Computed values

r²SCAN predicts that rhombohedral Pb4S2SeTe [R-3m] (ordered, space group R-3m, 40% unlike pairs) has a calculated energy gap of 0.8 eV.
r2SCAN+D4 gives tetragonal BaSe2S [P-421m] a calculated energy gap of 1.3 eV.
r²SCAN gives ZrCo7 [P-6m2] a calculated energy gap of 0.0 eV.
HSE06 predicts that delafossite CuGaO2 [R-3m] (applied [1-100]–[0001] shear of +3.38%) (remark: doubtful: the k-points may have missed a band edge, or a crossing of bands) has a calculated energy gap of 2.4 eV. Measurements on unstrained CuGaO2 (R-3m) find a band gap of 2.55 eV (powder, optical absorption).